First-principles data

## NaVCl3 (P63/mmc)
MACE-MPA-0 (machine-learned potential) results
remark: not the ground state
lowest q = 0 optical phonon frequency ν_opt (minus sign if imaginary): -91.58 cm⁻¹

## CoPt₅ (P-62m)
HSE03 results
theoretical E_gap: 0.00 eV

## Cu₇Rh (P4/mmm)
HSE12 results
average DOS within approximately ±0.2 eV of the Fermi level: 0.252 states/eV per atom

## ScBN2 (R3m)
PBEsol0 results
theoretical E_gap: 3.57 eV

## CuPdV₃ (Fmm2)
HISS results
theoretical E_gap: 0.00 eV

## τ-MnAl (P4/mmm), +0.5% uniaxial strain along [100]
BEEF-vdW results
remark: without LO-TO splitting
highest phonon wavenumber at q = 0 (without LO–TO splitting): 330 cm⁻¹

## BaLuO6Br (P312)
MACE-MPA-0 (machine-learned potential) results
G_VRH: 24.22 GPa
Young's modulus E in the Hill approximation: 64.95 GPa
stiffness matrix element C11: 136.1 GPa
stiffness matrix element C12: 81.72 GPa
stiffness matrix element C13: 34.79 GPa
stiffness matrix element C33: 80.92 GPa

## Cu₂MgSi₂Y (P-3m1)
PET-OMat-S (machine-learned potential) results
heat of formation: -0.46 eV atom⁻¹

## ordered BaS₀.₈Se₀.₂ (C2/m)
DFT (PBEsol) results
reciprocal of the direction-averaged inverse hole effective mass: 0.552 m_0
G_VRH: 25.25 GPa
Young's modulus E in the Hill approximation: 63.82 GPa
isotropic Poisson ratio (VRH): 0.264
isotropic aggregate V_P: 4.144 km/s

## CoFe₂Ge (F-43m)
BEEF-vdW results
Debye temperature from elastic constants: 442.1 K

## BaKO₆V₂ (Fm-3m), on the lattice of KBaTa2O6
PBEsol+SOC results
magnetic moment: 0.00 μ_B/atom

## AsB₄NP₂ (Cm)
HSE06 hybrid DFT results
volume per atom: 10.4 Å^3/atom

## As₂InN₂Sb₃ (P3m1)
r2SCAN-L results
heat of formation: 0.36 eV atom⁻¹

## wurtzite zinc(II) sulfide, +1.5% uniaxial strain along [1-100]
r2SCAN meta-GGA results
theoretical min. direct gap: 2.733 eV
measured: unstrained ZnS (2H, P63mc): band gap 3.91 eV (2 K, gap at Gamma)

## AlNi₆Zr (P4/mmm), +1.5% biaxial strain in the (110) plane
DFT (PBEsol) results
remark: without LO-TO splitting
highest phonon wavenumber at q = 0 (without LO–TO splitting): 322 cm⁻¹

## B2 AuMg (Pm-3m)
SOGGA results
average DOS within approximately ±0.2 eV of the Fermi level: 0.280 states/eV per atom
average v_F: 13.38 10⁵ m/s

## Ga2Al2N3As (P3m1), +2% biaxial strain in the (0001) plane
HSE06 hybrid DFT results
theoretical E_gap: 0.00 eV

## CuIr₂Zn₄ (Cmmm)
HSE06 hybrid DFT results
average DOS within approximately ±0.2 eV of the Fermi level: 0.226 states/eV per atom

## HfZrTa2N4 (Pmm2)
MACE-MPA-0 (machine-learned potential) results
heat of formation: -1.42 eV atom⁻¹

## GeSi₂ (P-3m1)
GFN1-xTB (tight binding) results
volume per atom: 22.8 Å^3/atom

## Al₂In₃SbSe₆ (C2/m)
HSE06 hybrid DFT results
volume per atom: 25.1 Å^3/atom

## Hg2Zn3S4Se (R3m)
DFT (PBEsol) results
lowest q = 0 optical phonon frequency ν_opt (minus sign if imaginary): 19.59 cm⁻¹

## Al₂PdV (P4/mmm)
DFT-LDA results
theoretical E_gap: 0.00 eV

## AgAuBr₆ (R-3)
DFT-LDA results
volume per atom: 25.5 Å^3/atom

## AgAu₂Zn (P4/mmm), at 16 GPa
HSE06 hybrid DFT results
lowest q = 0 optical phonon frequency ν_opt (minus sign if imaginary): 81.89 cm⁻¹

## AgAuCa₂ (P4/mmm)
WC results
average DOS within approximately ±0.2 eV of the Fermi level: 0.711 states/eV per atom
average v_F: 6.086 10⁵ m/s

## rutile germanium oxide (P4₂/mnm)
r2SCAN-L results
theoretical E_gap: 1.80 eV
measured: band gap 4.68 eV (rutile, 10 K, optical absorption)

## SSc₂ (P-3m1)
AM05 results
heat of formation: -1.25 eV atom⁻¹

## trititanium aluminide (I4/mmm)
HSE06 hybrid DFT results
average DOS within approximately ±0.2 eV of the Fermi level: 0.588 states/eV per atom
average v_F: 3.463 10⁵ m/s

## Ba₄C₂CuLiO₁₀ (I-42m)
r2SCAN meta-GGA results
lowest q = 0 optical phonon frequency ν_opt (minus sign if imaginary): 61.68 cm⁻¹

## In4Al2NSbAs4 (Pm), +1% uniaxial strain along [100]
r2SCAN+SOC results
volume per atom: 25.1 Å^3/atom

## indium gallium zinc oxide (R3m), at 10 GPa
HSE06 hybrid DFT results
theoretical min. direct gap: 3.257 eV
measured: InGaZnO4 (R-3m) at ambient pressure: band gap 3.5 eV (single crystal)